{"formula": "SrBiSe2F", "case": "freestanding sheet, fixed SrBiS2F cell", "xc": "PBEsol", "ionization potential [eV]": 5.12}
{"formula": "Li14Co2O9", "sg": "P-3", "xc": "PBE+U", "volume [Å³ per atom]": 9.3}
{"formula": "In3GaP3As", "sg": "Pmm2", "case": "ε_biax = -2.4% in the (001) plane", "xc": "PBEsol", "volume [Å³ per atom]": 24.0}
{"formula": "ScInTe3", "sg": "P3m1", "xc": "HSE06", "calculated band gap [eV]": 0.84}
{"formula": "cubic perovskite BaNbO3", "xc": "TPSS", "density of states within about 0.2 eV of the Fermi level [states/eV per atom]": 0.249}
{"formula": "ZrTiNbN3", "sg": "Imm2", "case": "+1.6% biaxial strain in the (001) plane, other dimensions held", "xc": "PBE", "mean distance to the nearest neighbour [Å]": 2.200, "shortest distance from N to its first shell of neighbours [Å]": 2.155, "longest distance from N to its first shell of neighbours [Å]": 2.294}
{"formula": "SrPbTi2O6", "sg": "I-42m", "case": "ε_biax = +0.75% in the (110) plane", "xc": "SevenNet-0 (machine-learned potential)", "energy relative to the unstrained cell [meV/atom]": -5.057, "mean in-plane stress, positive in tension [GPa]": -0.398}
{"formula": "zinc sulfate", "sg": "I-4", "xc": "PBEsol", "density [g/cm³]": 2.948, "mean distance to the nearest neighbour [Å]": 1.560, "lattice constant a [Å]": 4.926, "lattice constant c [Å]": 7.493, "mean distance from the Zn site to its 4 nearest neighbours [Å]": 1.939, "experiment": "ZnSO4 (Pnma): density 3.8 g/cm³"}
{"formula": "rock-salt NaBr", "sg": "Fm-3m", "xc": "optB88-vdW", "volume [Å³ per atom]": 26.6, "experiment": "volume 26.65 Å³/atom (305 K, diffraction)"}
{"formula": "ZrSSe", "sg": "P3m1", "case": "-2.4% strain applied along the [11-20] axis", "xc": "PBE+D3(BJ)", "energy relative to the unstrained cell [meV/atom]": 5.163, "uniaxial stress, positive in tension [GPa]": -2.993}
{"formula": "WNb3Se7Te", "sg": "P3m1", "xc": "r2SCAN+D3(BJ)", "lattice constant a [Å]": 3.441, "lattice constant c [Å]": 26.13, "density [g/cm³]": 7.084, "mean distance to the nearest neighbour [Å]": 2.596, "shortest distance from Nb to its first shell of neighbours [Å]": 2.566, "longest distance from Nb to its first shell of neighbours [Å]": 2.782}
{"formula": "aluminum antimonate", "sg": "P3121", "xc": "HSE06@PBE", "calculated band gap [eV]": 4.51}